Nb3Cl8 (P-3m1): calculated and measured properties

Band gap: calculated: LDA 0.00 eV; r2SCAN+rVV10 0.50 eV; PBE+D3(BJ) 0.00 eV; HSE06 1.11 eV | lab: 1.12 eV (optical gap, 100 nm, optical absorption peak)
Lattice constant a: calculated: PBE+D3(BJ) 6.712 Å | lab: 6.744 Å (hexagonal); 6.746 Å (300 K, synchrotron powder XRD)
Lattice constant c: calculated: PBE+D3(BJ) 12.14 Å | lab: 12.268 Å (hexagonal)
Density: calculated: PBE+D3(BJ) 3.932 g/cm³; r2SCAN+rVV10 3.87 g/cm³ | lab: 3.87 g/cm³ (hexagonal, X-ray density)
Formation energy: calculated: PBE+D3(BJ) -1.397 eV/atom; r2SCAN+rVV10 -1.655 eV/atom | lab: -1610 kJ/mol, or -1.52 eV/atom (formation enthalpy, Nb3Cl8 type)